spinel cadmium indate by HSEsol => computed smallest valence-to-conduction band gap at the same k-point 2.319 eV
GaAs (gallium arsenide) by GW (G0W0@PBE) => computed smallest valence-to-conduction band gap at the same k-point 0.965 eV [experiment: band gap = 1.43 eV (zincblende)]
WMoS2Se2 (P3m1), on the lattice of WCrS2Se2 by rev-vdW-DF2 => computed smallest valence-to-conduction band gap at the same k-point 1.579 eV [experiment: WMoS2Se2 (alloy, P63/mmc): optical gap = 1.74 eV (nanostructure, UV-Vis absorbance)]
AlBN2 (P3m1) by GW (G0W0@PBE) => computed smallest valence-to-conduction band gap at the same k-point 6.480 eV
rock-salt zinc oxide by SCAN => computed smallest valence-to-conduction band gap at the same k-point 2.690 eV [experiment: ZnO (P63mc): band gap = 3.16 eV (powder, diffuse reflectance)]
Ca4NSbBr2 (I-4m2) by GLLB-SC => computed smallest valence-to-conduction band gap at the same k-point 3.330 eV
Mo2S3Se (P21/m), +2.4% biaxial strain in the (001) plane by r2SCAN+D3(BJ) => computed smallest valence-to-conduction band gap at the same k-point 1.204 eV
CuScW2O8 (C2/c) by DFT-PBE => computed smallest valence-to-conduction band gap at the same k-point 0.968 eV
YCuTe2 (P3m1), -1.2% biaxial strain in the (10-10) plane by PBE0 => computed smallest valence-to-conduction band gap at the same k-point 2.601 eV
AlSc3O6 (R3), +3% uniaxial strain along [0001], other dimensions held by DFT-PBE => computed smallest valence-to-conduction band gap at the same k-point 4.367 eV
Ge2SbInSe5 (P3m1) by DFT (LDA) => computed smallest valence-to-conduction band gap at the same k-point 0.443 eV
Cu6TaNbTe8 (P-42m) by DFT-HSE06 => computed smallest valence-to-conduction band gap at the same k-point 1.932 eV